SG4 gives B1 gallium(III) arsenide a density of states within about 0.2 eV of the Fermi energy of 0.526 states/eV per atom and an average electron speed at the Fermi level of 9.643 10⁵ m/s.
GGA-PBEsol predicts that hexagonal diplatinum silicide (P6$_3$/mmc) has a density of states within about 0.2 eV of the Fermi energy of 0.418 states/eV per atom.
HSE predicts that tetragonal Ir$_8$CuAg (P4/m) has a density of states within about 0.2 eV of the Fermi energy of 0.648 states/eV per atom.
GGA-PBEsol gives AuAg4In (Cmmm) a density of states within about 0.2 eV of the Fermi energy of 0.282 states/eV per atom, a polycrystalline shear modulus in the Voigt-Reuss-Hill approximation of 30.07 GPa, a Young's modulus E in the Hill approximation of 83.09 GPa, a ν (Hill average) of 0.382, a v$_L$ (polycrystal) of 3.648 km s⁻¹ and a transverse acoustic velocity v$_T$ in polycrystalline form of 1.595 km s⁻¹.
WC gives tetragonal LiNbPt$_2$ (P4/mmm) (biaxial ε$_∥$ = +2%, (001) plane) a density of states within about 0.2 eV of the Fermi energy of 0.623 states/eV per atom and an average electron speed at the Fermi level of 5.188 10⁵ m/s.
HSE gives orthorhombic MnCo$_4$Al$_2$Cd (Pmmm) (in the MnCo$_4$Al$_2$In lattice) a density of states within about 0.2 eV of the Fermi energy of 0.361 states/eV per atom, a spin polarization near the Fermi level of -28.40 % and a maximum spin magnetic moment on a single atom of 3.838 μ_B.
DFT-LDA gives trigonal Ca$_2$IrPtO$_6$ (P$\bar{3}$m1) (in the Ba$_2$IrPtO$_6$ lattice) a density of states within about 0.2 eV of the Fermi energy of 0.874 states/eV per atom and a maximum spin magnetic moment on a single atom of 0.000 μ_B.
GGA-PBEsol predicts that orthorhombic CdCu$_3$S$_3$Se (Pmm2) has a density of states within about 0.2 eV of the Fermi energy of 0.711 states/eV per atom.
GGA-PBEsol predicts that RuCo8 (I4/mmm) has a density of states within about 0.2 eV of the Fermi energy of 1.325 states/eV per atom, a spin polarization near the Fermi level of -39.93 % and a maximum spin magnetic moment on a single atom of 1.702 μ_B.
As measured, unstrained LaFeO3 (orthorhombic perovskite, Pnma) has an ordered moment of 4.6 μB (for Fe). DFT-LDA gives rhombohedral LaFeO3 (R-3c) (-2% uniaxial strain along [11-20]) a density of states within about 0.2 eV of the Fermi energy of 0.472 states/eV per atom, a spin polarization near the Fermi level of -49.45 % and a maximum spin magnetic moment on a single atom of 3.459 μ_B.
GGA-PBEsol gives Ti6IrPd (Pm-3) a density of states within about 0.2 eV of the Fermi energy of 1.385 states/eV per atom.
WC gives Ni3Ga (Fm-3m) a density of states within about 0.2 eV of the Fermi energy of 0.777 states/eV per atom and an average electron speed at the Fermi level of 3.043 10⁵ m/s.
BLYP predicts that D019 MoIr$_3$ (biaxial ε$_∥$ = -1%, (0001) plane) (remark: doubtful: the average over energy may be far from the value at the Fermi level itself, and can even change the other way) has a density of states within about 0.2 eV of the Fermi energy of 0.621 states/eV per atom.
TM gives tetragonal Ti$_2$Fe$_2$In (P4/mbm) a density of states within about 0.2 eV of the Fermi energy of 0.733 states/eV per atom, a spin polarization near the Fermi level of -7.67 % and a maximum spin magnetic moment on a single atom of 1.690 μ_B.
vdW-DF gives Hf2Ti3N5 (I4/mmm) a density of states within about 0.2 eV of the Fermi energy of 0.399 states/eV per atom.
GGA-PBEsol predicts that orthorhombic Ni$_2$Pd$_4$Ge$_3$ (Amm2) (biaxial ε$_∥$ = -1%, (001) plane) has a density of states within about 0.2 eV of the Fermi energy of 0.316 states/eV per atom, a strain energy per atom of 1.345 meV atom⁻¹ and a mean in-plane normal stress in the tension-positive convention of -1.407 GPa.
BEEF-vdW predicts that hexagonal ZrScP$_4$ (P6/mmm) has a density of states within about 0.2 eV of the Fermi energy of 0.547 states/eV per atom.
GGA-PBEsol gives Pt3Cu2 (R-3m) a density of states within about 0.2 eV of the Fermi energy of 0.886 states/eV per atom, a polycrystalline shear modulus in the Voigt-Reuss-Hill approximation of 80.07 GPa, a Young's modulus E in the Hill approximation of 216.0 GPa, a C$_{11}$ of 409.1 GPa, a C$_{12}$ of 177.4 GPa and a C$_{13}$ of 157.5 GPa.
r²SCAN predicts that orthorhombic Ti$_5$Co (Cmmm) has a density of states within about 0.2 eV of the Fermi energy of 1.195 states/eV per atom, a polycrystalline shear modulus in the Voigt-Reuss-Hill approximation of 56.46 GPa, a Young's modulus E in the Hill approximation of 148.2 GPa, a ν (Hill average) of 0.312, a v$_L$ (polycrystal) of 6.262 km s⁻¹ and a transverse acoustic velocity v$_T$ in polycrystalline form of 3.271 km s⁻¹.
HSE gives orthorhombic TaGeW$_2$Si$_2$ (Amm2) (at a pressure of 5 GPa) a density of states within about 0.2 eV of the Fermi energy of 0.440 states/eV per atom.
r²SCAN gives tetragonal W$_4$Ni (I4/m) (in the Fe$_4$Ni lattice) (remark: doubtful: the average over energy may be far from the value at the Fermi level itself, and can even change the other way) a density of states within about 0.2 eV of the Fermi energy of 0.686 states/eV per atom.
r2SCAN+D3(BJ) predicts that TiSn2S2Te2Se2 (C2/m) (-3% biaxial strain in the (100) plane, other dimensions held) has a density of states within about 0.2 eV of the Fermi energy of 0.255 states/eV per atom, a strain energy per atom of 15.60 meV atom⁻¹ and a mean in-plane normal stress in the tension-positive convention of -3.233 GPa.
GGA-PBEsol predicts that cubic MgPt$_4$Ag (F$\bar{4}$3m) (remark: doubtful) has a density of states within about 0.2 eV of the Fermi energy of 0.482 states/eV per atom.
GGA-PBEsol predicts that rhombohedral ordered CoGa$_{0.75}$Al$_{0.25}$ (R$\bar{3}$m) (at a pressure of 3 GPa) has a density of states within about 0.2 eV of the Fermi energy of 0.630 states/eV per atom.
vdW-DF2 gives trigonal YAlI (P$\bar{3}$m1) a density of states within about 0.2 eV of the Fermi energy of 0.362 states/eV per atom.
r²SCAN gives MnRh5Ni2 (I4/mmm) a density of states within about 0.2 eV of the Fermi energy of 1.389 states/eV per atom, a spin polarization near the Fermi level of 15.12 % and a maximum spin magnetic moment on a single atom of 3.727 μ_B.
r2SCAN+rVV10 gives trigonal InSc$_3$N$_3$Sb (P3m1) a density of states within about 0.2 eV of the Fermi energy of 0.316 states/eV per atom.
LAK gives cubic trimanganese silicide (Pm$\bar{3}$n) (remark: doubtful) a density of states within about 0.2 eV of the Fermi energy of 0.564 states/eV per atom.
WC gives tetragonal YSc$_2$Pd$_3$ (P4/mmm) (biaxial ε$_∥$ = +0.8%, (001) plane) a density of states within about 0.2 eV of the Fermi energy of 0.683 states/eV per atom.
GGA-PBEsol gives ErSc2Ga4 (I4/mmm) (remark: doubtful) a density of states within about 0.2 eV of the Fermi energy of 1.577 states/eV per atom and a spin polarization near the Fermi level of -54.94 %.
optB88-vdW predicts that cubic Ti$_6$PtIn (Pm$\bar{3}$) (at a pressure of 1.5 GPa) has a density of states within about 0.2 eV of the Fermi energy of 1.256 states/eV per atom.
GGA-PBEsol gives tetragonal Fe$_7$Si (I4/mmm) a density of states within about 0.2 eV of the Fermi energy of 0.940 states/eV per atom, a spin polarization near the Fermi level of 23.61 %, a polycrystalline shear modulus in the Voigt-Reuss-Hill approximation of 105.0 GPa, a Young's modulus E in the Hill approximation of 270.2 GPa, a C$_{11}$ of 376.1 GPa and a C$_{12}$ of 74.56 GPa.